PBE+D3 predicts that Cd3HgSe2Te2 (Pmm2) (-3% biaxial strain in the (001) plane, other dimensions held) has a theoretical lowest direct bandgap of 0.309 eV.
rev-vdW-DF2 gives SnGe3Se4 (Pm) (+1.5% (001) biaxial strain) a longest center-to-vertex distance in the Sn coordination polyhedron of 2.799 Å and a strain component in the direction normal to (001) of -0.663 %.
revPBE predicts that Mg3CdO4 (Pm-3m) (pressurized to 3 GPa) (remark: doubtful: the gap is so narrow that the bands may be crossed or inverted) has a theoretical lowest direct bandgap of 0.106 eV.
In the lab, GeO2 (P42/mnm) shows a bulk modulus of 250 GPa (rutile type). r2SCAN gives argutite (GeO2) an incompressibility of 255 GPa.
r2SCAN gives Ni3Cd3Se4 (Pm) a density of electronic states g(E) within roughly 0.2 eV on either side of the Fermi level of 0.460 states/eV per atom.
LDA predicts that ZnTe (F-43m) (-1% (111) biaxial strain) has a strain energy of 2.333 meV/atom and a mean in-plane stress σ∥ (positive = tensile) of -1.209 GPa.
PBE+D3(BJ) gives VOF3 (Pnc2) (biaxially strained by +1.5% in the (100) plane, cell otherwise fixed) (remark: doubtful) an electron band mass of 5.49 mₑ.
PBEsol predicts that Nb2CAl MAX phase (P63/mmc) has a volume per atom of 14.3 Å^3/atom.
PBEsol gives Cs2TlNiF6 (Fm-3m) (at 15 GPa) a magnetization M of 0.10 μ_B/atom.
When Ba3B2N4 (P212121) is measured, the volume is 19.25 Å³/atom (diffraction). PET-OMat-S (machine-learned potential) gives Ba3B2N4 (P212121) a volume per atom of 19.8 Å^3/atom.
In the lab, Co (Fm-3m) shows a volume of 11.13 Å³/atom (291 K, diffraction). vdW-DF predicts that Co (Fm-3m) has a volume per atom of 11.4 Å^3/atom.
PET-OMat-S (machine-learned potential) gives WMoN2 (P-3m1) (+1% uniaxial strain along [0001]) a volume per atom of 10.2 Å^3/atom.
rigid-ion Morse (force field) gives BaSrSnTiO6 (Pmmm) an incompressibility of 160 GPa.
PBEsol predicts that Pb2HfTiO6 (P4mm) (-1.6% (110) biaxial strain) (remark: doubtful) has an electron band mass of 0.91 mₑ.
In experiments on SnO2 (rutile, P42/mnm), the band gap is 3.6 eV (direct, low temperature). HSE06 predicts that SnO2 (Pbca) has a theoretical Eg of 2.94 eV.
PET-OMat-S (machine-learned potential) predicts that Cd3Ag2Cu7 (P-4m2) (remark: without LO-TO splitting) has a highest Γ-point phonon frequency of 192 cm-1.
rev-vdW-DF2 gives Au4C2Ge (R3m) a theoretical Eg of 0.00 eV.
PBEsol predicts that a sheet of SnCuO2 (remark: doubtful) has an E_vac − EF of 5.24 eV.
PBEsol predicts that ScTaIn2As2 (F222) (+1.5% biaxial strain in the (001) plane) has a volume per atom of 19.3 Å^3/atom.
PBEsol gives TiHf (Pmm2) ([100] axis strained uniaxially by +1%) a volume per atom of 19.2 Å^3/atom.
LAK predicts that HfZrC2 (Imma) (remark: doubtful: it includes the strain energy of another functional's geometry) has a relative energy E_rel (reference: R-3m ordering) of 1.334 meV/atom.
PBE gives Ba2LaSbO6 (R-3) (-1% (0001) biaxial strain) a volume per atom of 16.4 Å^3/atom.
PBE gives WTeO6 (Fm-3m) a total energy with respect to the P4mm structure of -6.06 meV/atom.
PET-OMat-S (machine-learned potential) gives Mg3Zn2S5 (Immm) ([010] axis strained uniaxially by -3%) a volume per atom of 17.2 Å^3/atom.